GeZrO4 (P-4m2); GGA-PBE; theoretical Eg (direct): 1.150 eV
6H-SiC (P63mc); PET-OMat-S+D3(BJ) (machine-learned potential); ΔHf: -0.31 eV atom⁻¹; vs measured: formation enthalpy = -65.2 kJ/mol, or -0.338 eV/atom (6H, 298 K)
TaNbO5 (Pmm2), +0.5% uniaxial strain along [001]; GGA-PBE; unit-cell edge length a: 3.857 Å; b-axis lattice constant: 7.433 Å; c-axis length: 6.252 Å; density ρ: 6.555 g/cm^3; mean NN distance: 1.940 Å; shortest O–neighbor distance in the first coordination shell: 1.907 Å
ordered Zr0.5Ti0.5O2 (P-4m2), at 6 GPa; rigid-ion Morse (force field); V/N: 10.7 A^3/atom
TaC (P63/mmc); GGA-PBE; bulk modulus K: 258 GPa; vs measured: TaC (Fm-3m): bulk modulus = 330 GPa
W2VS4Se2, isolated sheet; r²SCAN; density of electronic states g(E) within roughly 0.2 eV on either side of the Fermi level: 0.213 states/eV per atom; spin polarization near the Fermi level: -17.14 %; maximum atom-resolved spin moment: 0.743 μ_B
FeSi-type OsSi; PET-MAD-S 1.6+D3(BJ) (machine-learned potential); V/N: 13.2 A^3/atom; vs measured: volume = 13.22 Å³/atom (diffraction)
AgNi3Al4 (P4/mmm); r²SCAN; V/N: 12.8 A^3/atom
Ba2ZrSnO6 (Fm-3m), at 6 GPa; GGA-PBEsol; theoretical Eg (direct): 4.632 eV; vs measured: BaZr0.5Sn0.5O3 (alloy, Pm-3m) at ambient pressure: band gap = 4.2 eV (UV-vis diffuse reflectance at room temperature)
Au2AsPO8 (C2); r²SCAN (remark: doubtful: it includes the strain energy of another functional's geometry); ΔHf: -1.14 eV atom⁻¹
Al2AsPO8 (P222), -2.4% biaxial strain in the (100) plane; optB88-vdW; electron effective mass: 0.76 m_0
413 MAX phase Ti4AlN3, +3% biaxial strain in the (0001) plane, other dimensions held; GGA-PBEsol; mean NN distance: 2.202 Å; shortest Al–neighbor distance in the first coordination shell: 2.872 Å; maximum first-shell bond length around aluminum: 3.053 Å
ordered K0.5Li0.5TaO3 (Pmm2); GGA-PBEsol; theoretical energy band gap: 2.14 eV
KCu2PBr (I4mm), at 2 GPa; PET-OMat-S (machine-learned potential); V/N: 20.8 A^3/atom
RuFeS4 (P2/m), +1.5% biaxial strain in the (010) plane; HSE; theoretical Eg (direct): 2.274 eV
ordered Hf0.5Ti0.5N (P4/mmm), on the lattice of HfZrN2; MACE-MPA-0 (machine-learned potential); bulk modulus K: 183 GPa
CeO2 (P42/mnm); DFT-LDA; V/N: 15.1 A^3/atom; vs measured: CeO2 (Fm-3m): volume = 13.18 Å³/atom (298 K, diffraction)
rock-salt KCl; GGA-PBE; bulk modulus K: 16 GPa; vs measured: bulk modulus = 17.4 GPa (ultrasonic)
TaMnB4 (R3m); GGA-PBE; magnetic moment per atom: 0.23 μB/atom
Ta2O5 (Pmmn), +1% biaxial strain in the (100) plane; CHGNet 0.3.0+D3(BJ) (machine-learned potential); elastic strain energy: 2.859 meV/atom; direction-averaged in-plane stress σip (positive for tension): 2.936 GPa
Fe3CoPt3Ni5 (Pmmm); PET-OMat-S (machine-learned potential); shear modulus (VRH average): 108.9 GPa; E_VRH: 269.7 GPa; VRH Poisson's ratio: 0.238; polycrystalline longitudinal sound velocity: 5.000 km s⁻¹; polycrystalline shear wave velocity: 2.932 km s⁻¹; θD from the mean sound velocity: 421.9 K
Pb2AlNbO6 (P4/mmm), on the lattice of Pb2RuNbO6; GGA-PBE; theoretical energy band gap: 1.08 eV
Si2Ge (P63/mmc); GGA-PBEsol; density of electronic states g(E) within roughly 0.2 eV on either side of the Fermi level: 0.450 states/eV per atom
ordered PbS0.25Se0.25Te0.5 (P2/m); HSE03; theoretical energy band gap: 0.92 eV